ZnGaAsS (R3m)
functional: r2SCAN+rVV10
density: 4.78 g/cm3
decomposition energy (negative if stable): 41 meV per atom
atomization energy per atom: 3.38 eV atom⁻¹

AuCu3-type YPt3
functional: r²SCAN
formation energy from the elements: -1.07 eV atom⁻¹
expt.: formation enthalpy = -347.6 kJ/mol (direct synthesis calorimetry)

CdGa2Se3 (#12)
functional: r²SCAN
net magnetization: 0.00 μB per atom

disodium oxalate (Na2C2O4) (#14)
functional: r²SCAN
net magnetization: 0.00 μB per atom

strontium chromate(VI) (SrCrO4) (#88), (0 0 1) slab, no spin
functional: r²SCAN
γ_surf: 0.47 J m⁻²

Ti2NbAl (Cmcm), (221) surface
functional: r²SCAN
γ_surf: 2.13 J m⁻²

Li2Ni5Si (#55)
functional: phonons alone in r2SCAN, at 300 K
electron mean free path λ at 300 K (r2SCAN): 7.9 nm

HgCd2O3 (#166)
functional: r²SCAN
density: 8.68 g/cm3
decomposition energy (negative if stable): 7 meV per atom
atomization energy per atom: 2.83 eV atom⁻¹

Pd2SnBi (#59), (0 1 2) slab
functional: r2SCAN+rVV10
work function φ: 4.48 eV

yttrium palladium borocarbide (YPd2B2C) (#139), (2 1 3) slab
functional: r²SCAN
γ_surf: 1.55 J m⁻²

G-phase V6Ni16Si7
functional: r²SCAN
bulk elastic modulus: 202 GPa

MgHg3Se4 (P-43m), (100) surface
functional: r²SCAN
γ_surf: 0.16 J m⁻²

KAlSb4 (#62)
functional: r2SCAN+rVV10
phonon thermal conductivity κ_ph in the direction where it is highest, from the Boltzmann equation with r2SCAN at 300 K: 3.30 W/(m K)
increase in lattice thermal conductivity on isotopic purification at 300 K (dispersion-corrected r2SCAN): 1.38 %

La5ZnTe4 (I4/m)
functional: r2SCAN+rVV10
V/N: 33.1 Å³ per atom

Ag2CdSiTe2Se2 (#5), (1 1 0) slab
functional: r2SCAN+rVV10
γ_surf: 0.39 J m⁻²

Zn2TiON2 (#36)
functional: HSE
computed minimum vertical gap between the valence and conduction bands: 3.98 eV

Ge3Te2Se (#164)
functional: r2SCAN+rVV10
shear elastic modulus: 49 GPa
Young's modulus E: 115 GPa

ScNb2O6 (P42/mnm)
functional: PBEsol+U
ion-clamped dielectric constant: 5.91
lowest zone-center optical phonon frequency: 90 1/cm
maximum zone-center phonon frequency with LO-TO splitting: 790 1/cm

MnGaAl (#129)
functional: r²SCAN
density: 5.64 g/cm3
decomposition energy (negative if stable): 51 meV per atom
atomization energy per atom: 3.40 eV atom⁻¹
electronic DOS g(E_F): 0.35 per eV per atom

ScAl3N4 (#8)
functional: r2SCAN, from the elastic constants
polycrystalline longitudinal sound velocity: 9.60 km/s
S-wave velocity V_S of the polycrystalline aggregate: 5.20 km/s
elastic Debye temperature: 767 K

RbTbS2 (#166)
functional: r²SCAN
remark: 4f levels left out
computed bandgap: 2.66 eV

C15 HfFe2 (#227)
functional: r²SCAN
density: 11.09 g/cm3
decomposition energy (negative if stable): -111 meV per atom
atomization energy per atom: 5.49 eV atom⁻¹
electronic DOS g(E_F): 0.47 per eV per atom

Ag2CdSiS4 (#121), carriers: holes, per-atom: 0.1
functional: GGA-PBEsol
T_c at a hole doping level of 0.1 per atom: 3.6 K
superconducting critical temperature T_c at a hole doping of 0.1 per atom (anisotropic theory): 4.3 K
λ at 0.1 holes/atom: 0.70
ω_log at 0.1 holes/atom: 10.5 meV

YCrGeO5 (#55)
functional: r2SCAN+U
frequency of the lowest-lying optical mode: 108 1/cm